## SnHgAg2Se3Te (space group Cm)
DFT-PBEsol results
remark: without LO-TO splitting
top optical phonon: 216 cm-1

## ordered Hg0.5Mg0.5S (space group R3m)
AM05 results
elastic constant C13: 37.42 GPa
elastic constant C33: 82.54 GPa
elastic constant C44: 14.22 GPa
Poisson's ratio (Hill average): 0.362
longitudinal speed of sound in a polycrystal: 3.978 km/s
transverse speed of sound in a polycrystal: 1.851 km/s

## chromium titanium aluminum carbide (space group P6_3/mmc), 5 GPa
DFT-PBEsol results
net moment: 0.1 μB/atom

## CuCoNiW (space group F-43m)
DFT-HSE06 results
remark: doubtful
net moment: 0.5 μB/atom

## C6Al2Cl10N2S4 (space group P-1), 1.5 GPa
r2SCAN+rVV10 results
volume: 20 Å³/atom
experiment: C6Al2Cl10N2S4 (P-1) at ambient pressure: volume 22.63 Å³/atom (293 K, diffraction)

## Ni4PdIrGe4Si2 (space group I4mm)
DFT-r2SCAN results
lattice constant a: 5.377 Å
lattice constant c: 11.44 Å
density: 8.835 g/cm³
mean distance to the nearest neighbour: 2.366 Å
shortest distance from Si to its first shell of neighbours: 2.305 Å
longest distance from Si to its first shell of neighbours: 2.695 Å

## NaLa2TaO6 (space group P21/c), +2.4% biaxial strain in the (100) plane
DFT-PBEsol results
remark: doubtful
hole mass (harmonic mean over directions): 2.909 m_e

## MoPb3O6 (space group C2/m), (001) biaxial strain, ε = -2%
HSE12s results
calculated band gap: 2.1 eV

## perovskite potassium nickel trifluoride (space group Pm-3m), (001) biaxial strain, ε = -1.5%
DFT-PBEsol results
net moment: 0.0 μB/atom

## Y2Zr2BiSb (space group Cmmm)
DFT-PBEsol results
density of states within about 0.4 eV of the Fermi level: 0.896 states/eV per atom
energy relative to the Cmcm order: -0.661 meV/atom

## cerium fluorosulfide (space group P4/nmm), (001) biaxial strain, ε = +0.75%
PET-OMat-S (machine-learned potential) results
volume: 19 Å³/atom
experiment: unstrained CeSF (P4/nmm): volume 18.58 Å³/atom (diffraction)

## CuCo3TaTi (space group R3m)
DFT-PBEsol results
density of states within about 0.2 eV of the Fermi level: 1.245 states/eV per atom

## beryllium selenide (space group P6_3/mmc), 2 GPa
DFT-r2SCAN results
volume: 15 Å³/atom

## Ga6Ba4O12S (space group I-43m), using the Sr4Ga6O12S cell parameters
DFT-HSE06 results
onset of strong absorption (10 per μm): 5.306 eV
reflectance at 589 nm: 7.572 %
refractive index at 589 nm: 1.759
extinction coefficient at 589 nm: 0.000
refractive index at 193 nm: 1.928
extinction coefficient at 193 nm: 0.411

## YCo3 (space group R-3m)
DFT-PBEsol results
volume: 14 Å³/atom
experiment: volume 14.79 Å³/atom (diffraction)

## AlCu4Pt2 (space group C2/m)
TM results
density of states within about 0.2 eV of the Fermi level: 0.347 states/eV per atom

## Be2PN3 (space group Cmc21)
DFT-HSE06 results
volume: 8 Å³/atom

## CoPbS2 (space group P4/nmm), AFM, alternating (110) planes
DFT-r2SCAN results
remark: doubtful: it includes the strain energy of another functional's geometry
energy relative to the ferromagnetic start: -55.30 meV per Co atom

## HfAu5Zn4 (space group P4/mmm), +1% biaxial strain in the (001) plane
DFT-r2SCAN results
strain normal to the (001) plane: -1.481 %

## ordered In0.2Ga0.8P0.8Sb0.2 (space group R3m)
TASK results
mean electron mass: 0.21 m_e

## In4CuIrBa2 (space group Amm2)
SOGGA results
remark: doubtful: it includes the strain energy of another functional's geometry
energy of formation: -0.3 eV/atom

## Ga4Co2Sc (space group R-3m)
DFT-r2SCAN results
density of states within about 0.2 eV of the Fermi level: 0.537 states/eV per atom
shear modulus (Hill average): 52.17 GPa
Young's modulus (Hill average): 138.1 GPa
elastic constant C11: 224.2 GPa
elastic constant C12: 110.9 GPa
elastic constant C13: 79.22 GPa

## CoIrNi6 (space group P4/mmm)
OFR2 results
net moment: 0.8 μB/atom

## ordered Cd0.5Mg0.5O (space group I-42d)
DFT-r2SCAN results
hole mass (harmonic mean over directions): 1.028 m_e

## GaMo3C2 (space group P6_3/mmc)
PET-OMat-S (machine-learned potential) results
bulk modulus: 200 GPa

## Ag6AsPS6 (space group R3)
DFT-PBEsol results
calculated band gap: 0.9 eV

## Fe3Sr2O5 (space group Immm)
BEEF-vdW results
remark: doubtful: it includes the strain energy of another functional's geometry
energy of formation: -1.7 eV/atom

## Sn2TiGa3N2 (space group P3m1), using the Sc3TiSn2N2 cell parameters
rev-vdW-DF2 results
density of states within about 0.2 eV of the Fermi level: 0.347 states/eV per atom

## oxygen (space group I4/mmm), 2 GPa
r2SCAN+D3(BJ) results
density of states within about 0.2 eV of the Fermi level: 0.366 states/eV per atom
mean Fermi velocity: 5.881 10⁵ m/s

## Mn4Ru8SbAs3 (space group Pm-3m), -1.5% uniaxial strain along [001]
PBEsol+SOC results
density of states within about 0.4 eV of the Fermi level: 0.616 states/eV per atom
largest spin moment on one atom: 3.395 μB
largest orbital moment on one atom, in size: 0.041 μB

## Nb2SiC (space group P6_3/mmc), (0001) biaxial strain, ε = +2%
PET-OMAD-S (machine-learned potential) results
volume: 14 Å³/atom

## Ag3MnSe4 (space group I-42m), NM calculation
DFT (LDA) results
remark: doubtful: it includes the strain energy of another functional's geometry
energy relative to the ferromagnetic start: 273.7 meV per Mn atom